First-principles data

mercury(II) selenide [Cmc2_1]; vdW-DF3-opt1; mean atomic volume 29.0 A^3/atom; vs observed: HgSe (F-43m): volume = 27.98 Å³/atom (diffraction)
HgCd3Te4 [Pmm2]; HSE06; calculated band gap 1.06 eV; vs observed: Cd0.75Hg0.25Te (alloy, F-43m): optical gap = 1.03 eV (film, electrodeposited, annealed at 300 C, optical absorption)
Ta2TiN3 [Amm2]; SevenNet-0 (machine-learned potential); lowest zone-center optical phonon frequency (negative if imaginary) 91.78 cm^-1
VTiSi2C4 [P3m1]; r²SCAN; density 3.734 g/cm3; mean NN distance 1.909 Å; length of lattice vector a 3.151 Å; lattice parameter c 10.50 Å; avg. NN distance at the V site (4 neighbors) 1.944 Å
Hf8Ga2SiGe [P422]; r²SCAN; calculated band gap 0.00 eV
TiPtS2Te2 [P3m1]; MVS; magnetic moment per atom 0.03 μ_B/atom
rutile CrO2 [P42/mnm]; HSE12s (remark: not the ground state); magnetic moment per atom 0.00 μ_B/atom; vs observed: saturation moment per atom = 0.67 μB (rutile, magnetization)
BaZnGa2Al [I-4m2], +2% uniaxial strain along [001]; PET-MAD-S 1.6 (machine-learned potential) (remark: without LO-TO splitting); ω_max(Γ) 250 cm^-1
Sr2Cu [I4/mcm]; PET-MAD-S 1.6 (machine-learned potential); Hill-averaged shear modulus GH 9.57 GPa; VRH Young's modulus 25.19 GPa; elastic stiffness constant C11 43.13 GPa; elastic stiffness constant C12 19.25 GPa; elastic stiffness constant C13 11.16 GPa; elastic stiffness constant C33 37.51 GPa
B2Al2P3Sb [R3m]; HSE06; DOS near EF (about ±0.2 eV) 0.188 states/eV per atom
Ba2HfZrO6 [P4/mmm], -0.8% biaxial strain in the (001) plane; GGA-PBEsol; mean atomic volume 14.4 A^3/atom
AgTeF6 [Fm-3m]; r²SCAN; mean atomic volume 19.9 A^3/atom
InCu [Cmcm]; r²SCAN (remark: doubtful: two programs disagree under PBEsol); length of lattice vector a 3.436 Å; b-axis lattice constant 9.763 Å
CoPdNi2 [R3m]; HSE06; DOS near EF (about ±0.2 eV) 0.308 states/eV per atom; spin polarization near EF -21.29 %; max. atomic spin moment ms 2.221 Bohr magnetons
Ir2PtNiAl2 [P4mm]; WC; DOS near EF (about ±0.2 eV) 0.755 states/eV per atom
In2NAs [P3m1]; PET-MAD-S 1.6 (machine-learned potential); mean atomic volume 21.4 A^3/atom